1. NaSbSe2 [R-3m, No. 166], +1.5% biaxial strain parallel to (11-20): PET-OMat-S (machine-learned potential) (remark: without LO-TO splitting) highest phonon wavenumber at q = 0 (without LO–TO splitting) 179 cm-1
2. trinickel aluminide [Fm-3m, No. 225]: HSE06 (remark: without LO-TO splitting) highest phonon wavenumber at q = 0 (without LO–TO splitting) 322 cm-1
3. AlBNP [Pmm2], -2% biaxial strain in the (010) plane: r2SCAN (remark: without LO-TO splitting) highest phonon wavenumber at q = 0 (without LO–TO splitting) 821 cm-1
4. zinc telluride, +1.6% strain along the [111] axis, no transverse cell relaxation: PBEsol (remark: without LO-TO splitting) highest phonon wavenumber at q = 0 (without LO–TO splitting) 178 cm-1 [expt.: unstrained ZnTe (zinc blende, F-43m): highest zone-centre phonon 177 cm⁻¹ (single crystal, 300 K, off-resonance Raman)]